## AlSnKF6 (P1, #1)
DFT (PBEsol) results
average volume per atom: 14.7 Å³ per atom

## CuY3O6 (P2/m, #10)
MS-PBEl results
average volume per atom: 12.9 Å³ per atom

## T′-lanthanum copper oxide (I4/mmm, #139), -0.75% biaxial strain in the (100) plane
r2SCAN+SOC results
average volume per atom: 14.2 Å³ per atom
lab value: unstrained La2CuO4 (Cmce): volume 13.58 Å³/atom (diffraction)

## Nb2SrBa3O9 (P-3m1, #164), -4.5% biaxial strain in the (10-10) plane
DFT (PBEsol) results
average volume per atom: 14.7 Å³ per atom
lab value: unstrained Nb2SrBa3O9 (P63/mmc): volume 16.33 Å³/atom (diffraction)

## CrVB (Ima2, #46)
HSE06 hybrid DFT results
average volume per atom: 9.7 Å³ per atom

## PtCl2Br2 (P2/m, #10)
optB88-vdW results
average volume per atom: 24.6 Å³ per atom

## VKCl6 (F-43m, #216)
r2SCAN meta-GGA results
average volume per atom: 28.2 Å³ per atom

## ZnPt3CaSr (R3m, #160), -1.5% uniaxial strain along [1-100]
DFT-LDA results
average volume per atom: 18.1 Å³ per atom

## VTi2Si6 (C222, #21)
r2SCAN meta-GGA results
average volume per atom: 13.5 Å³ per atom

## ordered Rb2Se0.5Te0.5 (R-3m, #166)
DFT (PBEsol) results
average volume per atom: 45.8 Å³ per atom

## GaIn4P3Sb2 (R3m, #160), -0.8% biaxial strain in the (11-20) plane
BLYP+D3 results
average volume per atom: 29.6 Å³ per atom

## CF5NS2 (P-1), at 3 GPa
r2SCAN+D3(BJ) results
average volume per atom: 12.6 Å³ per atom
lab value: CF5NS2 (P-1) at ambient pressure: volume 15.72 Å³/atom (diffraction)